{"compound": "cubic Zn3N2", "system": "without spin polarization", "expt.": "Zn3N2 (cubic, Ia-3): density 6.22 g/cm³ (298 K)", "method": "DFT-r2SCAN", "D_calc [g/cm^3]": 6.49, "cohesive energy (E_coh) [eV/atom]": 2.83}
{"compound": "Ti-Ni-Bi compound Ti2Ni3Bi3", "space_group": "P4/mmm", "method": "r2SCAN+rVV10", "remark": "the magnetic order is undecided", "magnetic moment per atom [Bohr magnetons per atom]": 0.0}
{"compound": "Na3LaOs2Si2O12", "space_group": "C2", "method": "DFT-HSE06", "magnetic moment per atom [Bohr magnetons per atom]": 0.0}
{"compound": "silver titanium tin oxide (Ag2TiSnO6)", "space_group": "C2", "method": "r2SCAN+rVV10", "D_calc [g/cm^3]": 5.45, "formation energy with respect to competing phases [meV atom⁻¹]": 233, "cohesive energy (E_coh) [eV/atom]": 4.62}
{"compound": "InGe3N5", "space_group": "P21/c", "method": "DFT-r2SCAN", "atomic volume [Å³ per atom]": 13}
{"compound": "ordered LaErMgIn0.5Al0.5", "space_group": "P-4m2", "method": "DFT-r2SCAN", "D_calc [g/cm^3]": 6.09, "formation energy with respect to competing phases [meV atom⁻¹]": 30, "Fermi-level density of states [per eV per atom]": 0.64}
{"compound": "barium cobalt oxide (Ba2CoO4)", "space_group": "P21/c", "expt.": "volume 16.64 Å³/atom (293 K, diffraction)", "method": "r2SCAN+U", "atomic volume [Å³ per atom]": 17}
{"compound": "platinum silver oxide (Pt3AgO)", "space_group": "Pmmm", "method": "DFT-r2SCAN", "formation enthalpy [eV/atom]": -0.1}
{"compound": "Ti-Fe-Co compound TiFe3Co4", "space_group": "P4/mmm", "method": "DFT-r2SCAN", "magnetic moment per atom [Bohr magnetons per atom]": 1.9}
{"compound": "Cu2Cd3O5", "space_group": "C2/c", "method": "r2SCAN+U", "remark": "the magnetic order is undecided", "magnetic moment per atom [Bohr magnetons per atom]": 0.2}
{"compound": "Th-Mn-Al compound Th2Mn3Al", "space_group": "R-3m", "system": "(11-23) face", "method": "DFT-r2SCAN", "specific surface energy [J m-2]": 1.4}
{"compound": "manganese iridium gallium carbide (Mn4Ir2Ga2C)", "space_group": "P4/mmm", "method": "DFT-r2SCAN", "largest atomic magnetic moment [μ_B]": 3.26, "saturation magnetization [T]": 0.00, "magnitude of the spin polarization at the Fermi level [%]": 0.00, "energy change from FM to the most stable non-FM ordering [meV per magnetic atom]": -23.5}
{"compound": "BaSO4", "space_group": "I-4", "method": "DFT-HSE06", "calculated direct gap Eg^dir [eV]": 7.65, "calculated band gap with SOC [eV]": 7.37}
{"compound": "Mn-Co-Ga compound MnCoGa2", "space_group": "P4/mmm", "system": "(103) face", "method": "DFT-r2SCAN", "specific surface energy [J m-2]": 1.4}
{"compound": "LaBeGa", "space_group": "P-6m2", "method": "DFT-r2SCAN", "magnetic moment per atom [Bohr magnetons per atom]": 0.1}
{"compound": "tungsten molybdenum oxide (W2MoO7)", "space_group": "P21/c", "method": "r2SCAN+U+rVV10", "D_calc [g/cm^3]": 8.16, "formation energy with respect to competing phases [meV atom⁻¹]": 79}
{"compound": "LiMgH3", "space_group": "R3c", "method": "DFT-r2SCAN", "D_calc [g/cm^3]": 1.22, "formation energy with respect to competing phases [meV atom⁻¹]": 9, "cohesive energy (E_coh) [eV/atom]": 2.40}
{"compound": "MnGeBO5", "space_group": "P-1", "method": "r2SCAN+U", "magnetic moment per atom [Bohr magnetons per atom]": 0.0}
{"compound": "zirconium platinum antimonide (Zr3Pt4Sb4)", "space_group": "I-42m", "method": "DFT-r2SCAN", "magnetic moment per atom [Bohr magnetons per atom]": 0.0}
{"compound": "Li6ScMg6AlP8", "space_group": "F-43m", "method": "r2SCANh", "D_calc [g/cm^3]": 2.01, "formation energy with respect to competing phases [meV atom⁻¹]": 67}
{"compound": "alpha-Fe2O3", "space_group": "R-3c", "expt.": "smallest direct gap 2.58 eV (corundum, photoelectrochemical spectral response), density 5.27 g/cm³ (hematite, X-ray)", "method": "DFT-HSE06", "calculated direct gap Eg^dir [eV]": 3.44, "D_calc [g/cm^3]": 5.28, "formation energy with respect to competing phases [meV atom⁻¹]": -114}
{"compound": "Sr27Se20S6", "space_group": "Fm-3m", "method": "r2SCANh", "calculated energy band gap [eV]": 0.7}
{"compound": "titanium oxide (Ti2O3)", "space_group": "I-42d", "system": "double counting: following, bands: r2scan, kelvin: 600", "method": "r2SCAN+DMFT at 600 K, paramagnetic", "maximum single-axis long-lived local moment of the paramagnetic phase from DMFT [μ_B]": 0.94, "largest equal-time local moment along one axis in DMFT [μ_B]": 1.31}
{"compound": "Hf8C2N3", "space_group": "C2/m", "method": "DFT-r2SCAN", "magnetic moment per atom [Bohr magnetons per atom]": 0.0}